optB88-vdW run on Zn6SSe3Te2 (#156), at 4.5 GPa finished: directionally averaged hole effective mass (harmonic mean) = 0.260 m0
SCAN run on TaO2F (#123), +0.75% uniaxial strain along [110] finished: calculated smallest direct gap = 2.813 eV; vs observed: unstrained TaO2F (perovskite-type with empty A site, Pm-3m): band gap 4.1 eV (powder, diffuse reflectance)
PBE run on AgAl (#166) finished: density of states N(E) averaged over approximately EF ± 0.2 eV = 0.329 states/eV per atom
PET-OMAD-S (machine-learned potential) run on YSc2N3 (#11) finished: bulk modulus B = 186 GPa
PBEsol run on GaAl2PAs2 (P3m1) finished: heat of formation = -0.4 eV/atom
SevenNet-0 (machine-learned potential) run on Co3PdSiGe (#6) finished: cell volume per atom = 12 Å³/atom
r2SCAN+rVV10 run on GaB2N3 (#42) finished: b-axis lattice constant = 8.164 Å, lattice parameter c = 4.697 Å, theoretical density = 3.608 g/cm³, mean nearest-neighbour (NN) spacing = 1.517 Å
RPBE run on NbWS2Se2 (#187), -1% biaxial strain in the (0001) plane finished: density of states N(E) averaged over approximately EF ± 0.2 eV = 0.483 states/eV per atom